Simulation summary

Formula	Symmetry	Case	Theory	Remark	Result	measured
ScSF	#129	-	TASK	-	mean electron effective mass 0.51 electron masses	-
A15 Mo3Al	Pm-3n	-	r2SCAN	-	density of states within about 0.4 eV of the Fermi level 0.418 states/eV per atom	-
Fe3Co	#59	-	PBEsol	doubtful	density of states within about 0.4 eV of the Fermi level 1.381 states/eV per atom; spin polarisation near the Fermi level 12.22 %; largest spin moment on one atom 1.129 μB	-
CsZnAs	P63/mmc	-	r2SCANh	-	calculated band gap 1.2 eV	-
CrWB8	#10	(1+1) SL	MN12-SX	-	calculated band gap 0.0 eV	-
W2C3	#63	-	WC	-	density of states within about 0.4 eV of the Fermi level 0.350 states/eV per atom	-
LuScSe4	#129	(2+2) SL	r2SCAN	-	volume 21 Å³ per atom	-
LiMgYAg	Pmm2	4 + 4 superlattice	PET-OMAD-S (machine-learned potential)	-	formation energy -0.1 eV per atom	-
Sc6SiGeS4	#47	(1+1) SL	HSE06	-	volume 19 Å³ per atom	-
LaZrMn4	#51	(2+2) SL	PBEsol	-	density 8.252 g/cm³; mean distance to the nearest neighbour 2.529 Å; lattice constant a 5.162 Å; lattice constant b 4.847 Å; lattice constant c 7.235 Å; mean distance from Zr to its 16 nearest neighbours 2.947 Å	-
Sc4Au2TlCd	P4/mmm	1 + 1 superlattice	PBEsol	-	density of states within about 0.4 eV of the Fermi level 0.924 states/eV per atom	-
Ti3Nb3Si2	#25	(1+1) SL	MS-PBEl	-	density of states within about 0.4 eV of the Fermi level 0.865 states/eV per atom	-
YZnAsO	#129	-	r2SCAN+rVV10	-	volume 17 Å³ per atom	-
BaCaAg	Cmcm	-	MACE-MPA-0 (machine-learned potential)	-	volume 38 Å³ per atom	-
Ni3Sb	#221	-	PET-OMat-S (machine-learned potential)	-	volume 13 Å³ per atom	Ni3Sb (Pmmn): volume = 13.02 Å³/atom (diffraction)
Ga2AlInPAs3	#25	(2+2) SL	r2SCAN	-	hole mass (harmonic mean over directions) 0.201 m_e	-
ZrTiNi2Pd2	#65	(1+1) SL	PBEsol	-	density of states within about 0.4 eV of the Fermi level 0.769 states/eV per atom	-
CsKRbAu3As2	#166	(2+2) SL	HSE06	-	formation energy -0.6 eV per atom	-
InGaP2	#156	(3+3) SL	MACE-MPA-0+D3(BJ) (machine-learned potential)	-	shear modulus (Hill average) 33.30 GPa; Young's modulus (Hill average) 86.84 GPa; Poisson's ratio (Hill average) 0.304; Vickers hardness (empirical estimate) 5.028 GPa; longitudinal speed of sound in a polycrystal 5.169 km/s; transverse speed of sound in a polycrystal 2.744 km/s	-
ZrTiSe4	P2/m	-	HSE06+D3(BJ)	-	calculated band gap 0.4 eV	-
Pt3Rh3Mg4In2	#51	(2+2) SL	r2SCAN	-	volume 16 Å³ per atom	-
Cr4AsP	#123	(1+1) SL	PBEsol+SOC	not the ground state	density of states within about 0.4 eV of the Fermi level 1.225 states/eV per atom; largest spin moment on one atom 1.699 μB; largest orbital moment on one atom, in size 0.005 μB	-
TiVB2	#38	(1+1) SL	r2SCAN-L	doubtful: it includes the strain energy of another functional's geometry	formation energy -0.8 eV per atom	-
In2Ga2PN2Sb	P-4	2 + 2 superlattice	MACE-MPA-0 (machine-learned potential)	-	volume 20 Å³ per atom	-